Computed values

| formula | space group | functional | cell volume per atom [Å³/atom] | experiment |
|---|---|---|---|---|
| orthorhombic nickel germanide | Pnma | DFT-PBEsol | 13.1 | volume = 13.40 Å³/atom (diffraction) |
| HfW3O8 | C2/m | DFT-PBEsol | 11.4 | - |
| MnFeGa2 | P4/mmm | DFT-PBEsol | 12.5 | - |
| TaCrN2 | Imm2 | DFT-PBEsol | 9.4 | - |